[DFT (PBEsol)] Si4C3 (R-3m): cell volume per atom = 10.9 Å3/atom
[PET-OMat-S (machine-learned potential)] rhombohedral Ti8C5 (#166): cell volume per atom = 12.4 Å3/atom
[vdW-DF-cx] beta-brass (CuZn) (#221), ε_biax = -2.4% in the (110) plane: cell volume per atom = 12.0 Å3/atom [observed: unstrained CuZn (Pm-3m): volume 12.77 Å³/atom (diffraction)]
[DFT (PBE)] monoclinic Hf2ZrTi2N5 (#8), ε_biax = +2.4% in the (010) plane: cell volume per atom = 11.5 Å3/atom
[PET-OMat-S (machine-learned potential)] tetragonal CoPt2NiAl4 (#107), ε_biax = -2% in the (001) plane: cell volume per atom = 13.3 Å3/atom
[DFT (PBEsol)] hexagonal LaIr3GeSi (#191): cell volume per atom = 17.0 Å3/atom
[DFT (PBE)] trigonal Ba3SrNb2O9 (#164), ε_biax = +3% in the (0001) plane: cell volume per atom = 16.6 Å3/atom [observed: unstrained Ba3SrNb2O9 (P63/mmc): volume 16.33 Å³/atom (diffraction)]
[PET-OMat-S+D3(BJ) (machine-learned potential)] rhombohedral Al6WO12 (#148): cell volume per atom = 9.2 Å3/atom
[DFT (PBEsol)] Sr4MgTi3O10 (I-4m2): cell volume per atom = 13.0 Å3/atom
[CHGNet 0.3.0 (machine-learned potential)] orthorhombic Ta2O5 (#65), uniaxial [010] strain of +2%: cell volume per atom = 14.2 Å3/atom [observed: unstrained Ta2O5 (Pmmm): volume 12.73 Å³/atom (diffraction)]
[DFT (PBEsol)] cubic MnPtNi6 (#225), ε_biax = +1.2% in the (111) plane: cell volume per atom = 11.5 Å3/atom
[DFT (PBEsol)] tetragonal CsSb4F13 (#82) (remark: doubtful): cell volume per atom = 17.0 Å3/atom [observed: CsSb4F13 (I4/m): volume 17.51 Å³/atom (diffraction)]
[DFT-LDA] rock-salt MgSe: cell volume per atom = 20.2 Å3/atom
[optB88-vdW] tetragonal Mg4As2S (#123): cell volume per atom = 22.5 Å3/atom
[r2SCAN meta-GGA] In3GaP2As2 (Cm): cell volume per atom = 25.6 Å3/atom
[RPBE] hexagonal Ba3C (#193), ε_biax = -1% in the (0001) plane: cell volume per atom = 44.7 Å3/atom
[MACE-MPA-0 (machine-learned potential)] CoCuSi2 (Pmc21), +1% biaxial strain in the (001) plane: cell volume per atom = 12.4 Å3/atom
[DFT (PBE)] ζ-Fe2N-type W2C: cell volume per atom = 12.6 Å3/atom
[DFT (PBE)] cubic Al3Fe (#221) (remark: doubtful): cell volume per atom = 13.7 Å3/atom
[PBE+D3(BJ)] cubic Ca2As (#225): cell volume per atom = 27.5 Å3/atom
[DFT (PBEsol)] hexagonal MgZn2O3 (#186): cell volume per atom = 11.8 Å3/atom
[PET-OMat-S (machine-learned potential)] trigonal CrMnPBi (#156): cell volume per atom = 17.5 Å3/atom
[PET-OMat-S (machine-learned potential)] ThCr2Si2-type BaRu2As2: cell volume per atom = 22.0 Å3/atom
[PET-OMat-S (machine-learned potential)] CdZnSi2O6 (R3), +1.5% biaxial strain in the (0001) plane: cell volume per atom = 10.9 Å3/atom